1. CoCr₂As₂O₁₀ (space group P2₁/c): PBE+U average volume per atom 12.4 Å³/atom
2. WTiV₂O₈ (space group P2/m), 2 GPa: PET-OMat-S (machine-learned potential) average volume per atom 11.0 Å³/atom
3. In2Ga5AlN8 (space group P3m1): DFT-PBE average volume per atom 12.7 Å³/atom
4. 1T-TiS2 (space group P-3m1): GFN1-xTB (tight binding) (remark: doubtful: it relaxed to a cell whose proportions differ from the given one's by over 8%) average volume per atom 17.3 Å³/atom [expt.: volume = 18.96 Å³/atom (diffraction)]
5. LaYGa₂O₆ (space group P4/mmm): DFT-PBEsol average volume per atom 11.4 Å³/atom
6. RuCoAl₂ (space group I4/mmm), uniaxial strain ∥ [100]: -1%: DFT-PBEsol average volume per atom 12.2 Å³/atom
7. SrCu₂As₂ (space group P3̄m1): DFT (LDA) average volume per atom 19.7 Å³/atom
8. Co7Pd3 (space group P3m1): PET-OMat-S (machine-learned potential) average volume per atom 12.4 Å³/atom
9. Na₂HgSn (space group F4̄3m): PET-OMAD-S (machine-learned potential) average volume per atom 23.4 Å³/atom
10. LaCuSTe (space group P2₁/c): DFT-r2SCAN average volume per atom 23.7 Å³/atom [expt.: volume = 23.46 Å³/atom (153 K, diffraction)]
11. SnGeSi₂Se₈ (space group P3): DFT-PBE average volume per atom 38.5 Å³/atom
12. ZnGeN₂ (space group R3̄m): PBE+D3 average volume per atom 9.7 Å³/atom [expt.: ZnGeN2 (Pna21): volume = 11.40 Å³/atom (diffraction)]
13. B2 HfRu (space group Pm3̄m): DFT-PBE average volume per atom 17.2 Å³/atom [expt.: volume = 16.77 Å³/atom (diffraction)]
14. MnP-type NiSi (space group Pnma), -1.2% biaxial strain in the (100) plane: PET-OMAD-S (machine-learned potential) average volume per atom 11.7 Å³/atom [expt.: unstrained NiSi (Pnma): volume = 12.15 Å³/atom (diffraction)]
15. Pb2SSe (space group R-3m), +1.5% uniaxial strain along [0001]: MACE-MPA-0 (machine-learned potential) average volume per atom 28.8 Å³/atom
16. TiSnSe4 (space group Imma): DFT-PBEsol average volume per atom 24.1 Å³/atom